Computed values

## SrLa(112̄0) slab (P6̄m2), film thickness 7.7 Å
PET-MAD-S 1.6 (machine-learned potential) results
surface formation energy: 0.56 J/m2

## RuAl, (110)-oriented slab, ~11 Å thick
PBEsol results
workfunction: 4.81 eV

## cassiterite (SnO₂), (001)-oriented surface, film thickness 8.0 Å
PBEsol results
E_vac − E_CBM: 5.92 eV
experiment: SnO2 (P42/mnm): electron affinity 4.8 eV

## TiNbMo₂(010) slab (Imm2), film thickness 6.7 Å
PBEsol results
workfunction: 4.24 eV

## ordered Cd₀.₅Mg₀.₅AlGaO₄ (Imm2)
PBEsol results
CBM effective mass: 0.29 mₑ

## CsI₃(001) slab (Pnma), film thickness 10.1 Å
PBEsol results
computed minimum direct energy gap: 1.944 eV
experiment: bulk CsI3 (Pnma): band gap 1.79 eV (single crystal)

## SnBiSbTe4 (R3m), sheet, 1 layer
LDA results
ionization potential: 5.20 eV

## SrCu₂N₂(110) slab (P2/m), film thickness 10.0 Å
r2SCAN results
near-Fermi-level density of states (DOS, window half-width ≈ 0.2 eV): 0.624 states/eV per atom

## 1T-HfS2 (P-3m1), sheet, 2 layers
HSE06 results
E_vac − E_CBM: 4.95 eV

## ordered MgGa₁.₅Al₀.₅O₄ (Cm), fluorine substitutional on oxygen (site 6 of 6), 6.25% F substitution
optB88-vdW results
remark: doubtful
net spin magnetic moment per cell: 0.000 Bohr magnetons
highest spin moment of any atom: 0.000 Bohr magnetons

## TiMoS₄ (P6̄m2), selenium substitutional on sulfur (next to 3 Mo), on 1 of 16 sublattice sites
rev-vdW-DF2 results
remark: doubtful: it includes the strain energy of another functional's geometry
substitution energy E_sub: 0.53 eV

## BN (Fmm2), sheet, 3 layers
LDA results
remark: doubtful: it includes the strain energy of another functional's geometry
cleavage energy: 0.15 J/m2

## δ-AuSn (P6₃/mmc), palladium substitutional on gold, 6.25% Pd substitution
LDA results
unit-cell parameter a: 4.275 Å
lattice parameter c: 5.501 Å
mean distance between the dopant and its 8 nearest neighbours: 2.750 Å
ΔV_atom/V_atom: -1.241 %

## HfSiC₂(112̄0) slab (R3m), film thickness 5.0 Å
r2SCAN results
E_vac − E_CBM: 3.55 eV

## ordered Hf₀.₇₅Ti₀.₂₅O₂ (Immm)
PBEsol results
average ε_∞: 5.429
static refractive index n(0) averaged over directions: 2.330

## β-Ge₃N₄(0001) slab, film thickness 4.6 Å
PBEsol results
ionization potential: 6.14 eV

## GeBi4Te7 (P-3m1), As substituting for Te (site 2 of 4), 14.3% As
vdW-DF results
computed widest band gap in the vicinity of the Fermi level: 0.402 eV
computed E_LUMO − E_HOMO: 0.000 eV
experiment: undoped GeBi4Te7 (P-3m1): band gap 0.21 eV (electrical resistivity)

## ordered GaAlSi₀.₂₅Ge₀.₇₅O₅ (P1)
PBEsol results
remark: doubtful: it includes the strain energy of another functional's geometry
heat of formation: -2.24 eV per atom

## SnPtS₄ (C2/m)
HSE06@PBE results
computed minimum direct energy gap: 2.107 eV

## Ga2O3 (R-3), (11-20) surface, 10.2 Å film
PBE results
computed minimum direct energy gap: 2.080 eV
experiment: bulk Ga2O3 (β, C2/m): smallest direct gap 4.9 eV (ARPES)

## ordered ZnS₀.₅Se₀.₅ (I4̄2m)
r2SCAN results
computed widest band gap in the vicinity of the Fermi level: 2.222 eV
computed E_LUMO − E_HOMO: 2.222 eV

## L12 TiZn₃(111) slab (Pm3̄m), film thickness 6.7 Å
PBEsol results
workfunction: 4.01 eV

## zinc blende AlN(110) slab, film thickness 12.4 Å
PBE+D3 results
ionization potential: 5.72 eV
experiment: AlN (P63mc): ionisation energy 9.5 eV (air-exposed epitaxial film, unchanged after sputter and anneal, synchrotron ARUPS)

## Th2Se3S3 (Pm)
HSEsol results
computed electronic band gap: 2.53 eV